DFT results

1. RuNbO4 (space group P21/c), (11-1) surface: r2SCAN surface energy per unit area 1.37 J/m²
2. Zn23BeS23 (space group P1, No. 1): LDA shear modulus μ 35 GPa, E-modulus 90 GPa
3. Na4Ga3Ge3O12(OH) (space group R3c, No. 161): r2SCAN net magnetic moment μ 0.00 Bohr magnetons per atom
4. Zr5Pb3O (11-22) (space group P6_3/mcm, No. 193): r2SCAN surface energy per unit area 1.16 J/m²
5. stannite Ag2ZnSnTe4, face: (0 0 1): r²SCAN+rVV10, with faces that a learned potential relaxed and DFT didn't energy of formation of a 5 nm nanocrystal based on surface slabs optimised with an ML potential instead of DFT -0.112 eV per atom
6. Fe3Co5 (space group Cmmm, No. 65): r2SCAN ρ 8.49 g/cm³, energy above the convex hull of competing phases 15 meV per atom, crystal binding energy relative to isolated atoms 4.85 eV per atom, electronic DOS g(E_F) 0.68 per eV per atom
7. VO2(OH)·H2O (space group Pc): r²SCAN+D4 bulk modulus K 42 GPa
8. Zn2SeS (space group P-4m2, No. 115): r²SCAN+rVV10 shear modulus μ 32 GPa, E-modulus 85 GPa
9. MgNiPt2 (space group P4/mmm, No. 123): r2SCAN maximum local magnetic moment 0.90 μ_B, magnetization 0.25 T, absolute value of the spin polarization at E_F 46 %, energy by which FM order is favored over the best competing order 35 meV per magnetic atom
10. Hg(HF)F2·H2O (space group C2/m, No. 12): r²SCAN+rVV10 ρ 5.42 g/cm³, crystal binding energy relative to isolated atoms 3.09 eV per atom
11. Si3SbBr (space group P3m1, No. 156): r²SCAN+rVV10 calculated band gap E_g 1.11 eV
12. Mg8NbSb3N12 (space group P2): r2SCAN formation enthalpy -0.68 eV per atom
13. GdSc15O24 (space group R-3): r2SCAN volume 12.1 Å^3/atom
14. CsBaCa2Sb2 (space group P4/nmm, No. 129): r²SCAN+rVV10 shear modulus μ 12 GPa, E-modulus 29 GPa
15. HgScHf2N2 (space group P6_3/mmc, No. 194): r2SCAN calculated band gap E_g 0.00 eV
16. bixbyite indium oxide (111), slab: large: the study of adsorption in HSE06+D4 (starting from r²SCAN's structures) E_ads of NH3 (HSE06+D4) -1.02 eV
17. SrZr4CN4 (space group R-3m), (0001) surface: r2SCAN (remark: on (0001), N next to Sr, H to N) E_FS(NH3 dissociation, adjacent fragments, r²SCAN) -1.21 eV
18. Al2SiO5 (space group Pnnm): HSE06 calculated band gap E_g 6.86 eV [experiment: band gap 9.2 eV (andalusite, 300 K, normal-incidence specular reflectance)]
19. NiPd3Si4 (100) (space group C2/m, No. 12), treated as non-magnetic: r2SCAN surface energy per unit area 1.09 J/m²
20. MgZnGeSeBrCl3 (space group P3m1, No. 156): r2SCAN formation enthalpy -1.28 eV per atom
21. LiNiScWO6 (space group R3, No. 146): HSE06 calculated band gap E_g 4.32 eV
22. NaIn2Ga (space group Pnma): r²SCAN+rVV10 volume 23.6 Å^3/atom
23. Mg3Pd4Sb (110) (space group Im-3m, No. 229), sites: 2: RPA, on RPBE's structures hydrogen adsorption energy in the random phase approximation -0.26 eV, ΔE_ads of CO at the RPA level -0.74 eV, ΔE_H* − ΔE_CO* at the RPA level 0.47 eV
24. LiMgCd3InO6 (space group C2/c, No. 15), oxygen vacancy: the study of a defect in HSE06 (with r²SCAN's lattice and size correction) energy distance from the anion vacancy's deepest charge transition level to the closer band edge with the HSE06 hybrid functional 0.30 eV, donor level below the CBM (HSE06) 0.22 eV
25. LiZnSnSbO6 (space group R3, No. 146): r²SCAN+rVV10 formation enthalpy -1.85 eV per atom
26. PbO (space group Ibam): r²SCAN+rVV10 volume 19.3 Å^3/atom [experiment: PbO (P4/nmm): volume 19.88 Å³/atom (300 K, diffraction)]
27. MgZnTeSe (01-18) (space group R3m, No. 160): r2SCAN surface energy per unit area 0.40 J/m²
28. Ca4Al6O12(O2) (space group R3m, No. 160), (11-20) face: r2SCAN ionisation energy 4.88 eV
29. Y2ScAlO6 (space group Cmc2_1, No. 36): HSE06 calculated band gap E_g 6.15 eV
30. SrCaO2 (space group R-3m, No. 166): r²SCAN+rVV10 bulk modulus K 107 GPa
31. Sc4ZnSb5 (space group I4/m): r²SCAN+rVV10 net magnetic moment μ 0.00 Bohr magnetons per atom
32. Pb2GeO6 (space group P321, No. 150): r2SCAN volume 12.2 Å^3/atom